Calculations on zinc-blende GaAs (F-43m) with a fit to the RPA's screening (on r2SCAN's bands) yield an inverse screening radius of 1.20 Å⁻¹.
Calculations on orthorhombic Na$_2$ReNCl$_4$ (Imm2) with rev-vdW-DF2 yield a magnetic moment per atom of 0.00 μ_B/atom.
Calculations on orthorhombic CdSeO$_4$ (Pmn2$_1$) with r²SCAN yield a r2SCAN-calculated ε$_{inf}$ of 3.35.
With r²SCAN, we obtain for AgTcO4 (Pmn21) a volume per atom of 15.3 Å3/atom. Experiment gives AgTcO4 (I41/a) a volume of 13.84 Å³/atom (100 K, diffraction).
With r2SCAN+rVV10, we obtain for hexagonal BaSrNH (P6$_3$mc) a formation energy per atom of -0.77 eV/atom.
With r²SCAN, we obtain for orthorhombic MgMoO$_4$ (Cmcm) a crystal density of 3.90 g/cm³, a formation energy ΔE$_{cp}$ relative to the most competing phases of 8 meV per atom and a cohesive energy of the solid of 5.60 eV/atom.
With PBEsol, Reuss's bound at 300 K, we obtain for rhombohedral Y$_2$PaNH$_4$ (R3m) a PBEsol-calculated K$_{Reuss}$ at room temperature of 110 GPa.
Calculations on monoclinic NaSbS$_2$ (Cc) with r2SCAN+rVV10 yield an electron density-of-states effective mass of 1.29 m0, a smallest principal value of the conduction-band effective mass tensor of 0.14 m0, a largest principal value of the conduction-band effective mass tensor of 8.20 m0, a vertical energy gap from the conduction band edge to the next band up of 1.75 eV, a DOS effective mass m$_d$* for holes of 1.29 m0 and a smallest principal effective mass of holes of 0.40 m0.
Calculations on rhombohedral BiSbTeSe$_2$ (R3m) with r2SCAN+rVV10 yield a static k value of 120.0. In experiments on BiSbTeSe2 (alloy, R-3m), the static permittivity is 200 (in the basal plane, Drude-Lorentz fit of far-infrared reflectivity).
Calculations on rhombohedral ZnCl$_2$ (R$\bar{3}$m) with r2SCAN+rVV10 yield an exfoliation energy per unit area of 13.0 meV/Å².
Calculations on rhombohedral TlPbF$_3$ (R3c) with HSE06 yield a magnetic moment per atom of 0.00 μ_B/atom.
Calculations on Dy2HgSn (Fm-3m) with r²SCAN yield a crystal density of 10.42 g/cm³, a formation energy ΔE$_{cp}$ relative to the most competing phases of 103 meV per atom and a density of states at the Fermi energy of 0.81 per eV per atom.
With r2SCAN+rVV10, we obtain for triclinic La$_6$PtBr$_{10}$ (P$\bar{1}$) a volume per atom of 33.0 Å3/atom.
Calculations on orthorhombic W$_2$O$_5$Cl$_2$ (Cmm2) with r2SCAN+U+rVV10 yield a magnetic moment per atom of 0.00 μ_B/atom.
With rev-vdW-DF2, we obtain for CdI2-type TiBr2 (P-3m1) a theoretical E$_g$ of 0.00 eV.
Calculations on rhombohedral Na$_3$IrF$_6$ (R$\bar{3}$) with HSE06 yield a theoretical E$_g$^dir of 4.80 eV.
Calculations on NaSrSb (P-62m) with r²SCAN yield a formation energy per atom of -1.03 eV/atom.
Calculations on cubic SrCaNH (F$\bar{4}$3m) with HSE06 yield a theoretical E$_g$^dir of 2.42 eV.
With r²SCAN, we obtain for cubic SiP$_3$ (Im$\bar{3}$) a magnetic moment per atom of 0.00 μ_B/atom.
With r²SCAN, we obtain for rhombohedral Na$_2$PdCl$_6$ (R$\bar{3}$) a r2SCAN-calculated ε$_{inf}$ of 4.18.
With r²SCAN, we obtain for orthorhombic Ga(NH$_2$)I$_2$ (P2$_1$2$_1$2$_1$) a magnetic moment per atom of 0.00 μ_B/atom.
Calculations on monoclinic AgIn$_2$Te$_3$I (Cm) with r2SCAN+rVV10 yield a formation energy per atom of -0.36 eV/atom.
With r²SCAN, we obtain for trigonal SrZn$_2$As$_2$ (P$\bar{3}$m1) (temperature: 300, grain: 50) a highest principal lattice thermal conductivity (LTC) at room temperature from an r2SCAN phonon BTE calculation of 5.87 W m-1 K-1, a lattice thermal conductivity along the least conductive direction at room temperature (BTE, r2SCAN) of 3.29 W m-1 K-1, a ratio of κ$_L$ in the most conductive direction to that in the least conductive at room temperature (Boltzmann transport, r²SCAN) of 1.78, an isotropic average of the lattice thermal conductivity tensor at room temperature without isotopic disorder (phonon Boltzmann equation, r2SCAN meta-GGA) of 5.05 W m-1 K-1, an average frequency-normalised phonon linewidth at room temperature (Boltzmann transport, r2SCAN) of 2.1 % and a mean free path above which phonons carry half of the heat at room temperature (Boltzmann transport, r²SCAN) of 46.2 nm.
With r²SCAN, we obtain for rhombohedral Zr$_4$C$_3$H (R$\bar{3}$m) a theoretical E$_g$ of 0.00 eV.
With PBEsol, we obtain for rhombohedral Li$_2$CoRhO$_4$ (R$\bar{3}$m) a strongest IR peak position of 487 cm⁻¹, an integrated molar absorption coefficient of the strongest IR line of 1437 km/mol per formula unit, a volume-normalized sum of all IR mode intensities of 71.46 km/mol per Å³, a strength of the most intense infrared absorption line normalised to the summed strength of all lines of 29 % and a highest Γ-point phonon frequency without LO–TO splitting of 573 cm⁻¹.
With r²SCAN, we obtain for monoclinic ZnH$_2$C$_4$O$_6$ (C2) a formation energy per atom of -1.03 eV/atom.
With r²SCAN, we obtain for tetragonal AgCu$_2$NbSe$_4$ (P$\bar{4}$2m) a crystal density of 5.38 g/cm³, a formation energy ΔE$_{cp}$ relative to the most competing phases of -9 meV per atom and a cohesive energy of the solid of 3.98 eV/atom.
Calculations on hexagonal Lu$_3$BeB$_5$ (P$\bar{6}$2m) with r2SCAN, for the best-conducting or the mean polarisation yield an E$_{pl}$ of the lowest plasmon mode (best-conducting or average polarization) of 18.90 eV.
Calculations on monoclinic NiCoOF$_3$ (Cm) with r2SCAN+U yield a crystal density of 4.81 g/cm³ and a formation energy ΔE$_{cp}$ relative to the most competing phases of 78 meV per atom.
With r2SCAN+rVV10, we obtain for monoclinic In$_2$SiF$_6$ (C2/m) a magnetic moment per atom of 0.00 μ_B/atom.
With r²SCAN, we obtain for K3BaMgSn (P3m1) a formation energy per atom of -0.28 eV/atom.
With r2SCAN+rVV10, from the optical spectrum, we obtain for CaTl5PbH (P4/nmm) (wavelength: 633, thickness: 10) a plasma frequency of the Drude term of 4.78 eV.